Formula & Symmetry & Case & Functional & Bulk modulus [GPa] & measured \\
\hline
ordered Sc0.5In0.5N & P3m1 & -1% isotropic strain within the (0001) plane & PBEsol & 147 & - \\
cristobalite-like boron orthophosphate & - & - & PBEsol & 57 & bulk modulus 56 GPa (powder, high-pressure X-ray diffraction) \\
BaAlSiH & P3m1 & - & PET-OMAD-S (machine-learned potential) & 49 & - \\
ordered Ta0.25Nb0.75P & C2 & - & PBE & 194 & - \\
WRu2In & Fm-3m & fixed WRu2Al cell & PET-MAD-S 1.6 (machine-learned potential) & 347 & - \\
ordered Sn0.375Si0.625 & P-43m & - & PBE & 63 & - \\
c-boron nitride & - & +0.5% isotropic strain within the (111) plane & PBEsol & 373 & unstrained BN (zinc blende, F-43m): bulk modulus 395 GPa (single crystal, 295 K, x-ray diffraction in diamond anvil cell) \\
Pb (elemental lead) & Fm-3m & - & PBEsol & 47 & bulk modulus 43 GPa (300 K) \\
B1 sodium iodide & - & under 0.5 GPa & PBEsol & 20 & NaI (Fm-3m) at ambient pressure: bulk modulus 15 GPa (isothermal, static compression) \\
RuNiAl2 & P4/mmm & - & PBEsol & 192 & - \\
YLiGe & P6_3mc & - & PET-OMat-S (machine-learned potential) & 62 & - \\
ilmenite cadmium metastannate & - & - & PBEsol & 144 & CdSnO3 (phase not stated): bulk modulus 185 GPa \\
rock-salt BaTe & Fm-3m & at 2 GPa & PBEsol & 41 & BaTe (Fm-3m) at ambient pressure: bulk modulus 35.8 GPa \\
cubic perovskite caesium calcium fluoride & Pm-3m & - & PBEsol & 54 & bulk modulus 50.9 GPa (from measured elastic constants) \\
Ta2WN3 & P-6m2 & - & PBEsol & 376 & - \\
In2AlP2As & I-4m2 & - & PET-OMAD-S (machine-learned potential) & 66 & - \\